Simulation summary

Formula  Space group  Functional  K$_0$ [GPa]  experiment
LaRu$_4$P$_{12}$  Im$\bar{3}$, cubic  rVV10  149  bulk modulus = 172 GPa (filled skutterudite)
HoPO4  I41/amd  SCAN, Reuss's bound, as under hydrostatic pressure  146  bulk modulus = 152 GPa (zircon, single crystal, 300 K, high-pressure single-crystal XRD)
MnP-type cobalt monophosphide  -  RPBE  183  -
eta′-Cu$_6$Sn$_5$  -  rev-vdW-DF2  84  bulk modulus = 84.4 GPa (ultrasonic pulse-echo)
TiN (titanium(III) nitride)  -  B3LYP  292  bulk modulus = 325 GPa (cubic)
orthorhombic chromium monoarsenide  -  r²SCAN+D3  108  -
MgCu2-type cerium dialuminide  -  DFT-LDA  82  bulk modulus = 69 GPa
Ti2CS  P63/mmc  revPBE  171  bulk modulus = 191 GPa (powder, synchrotron X-ray diffraction in a diamond anvil cell to 47 GPa)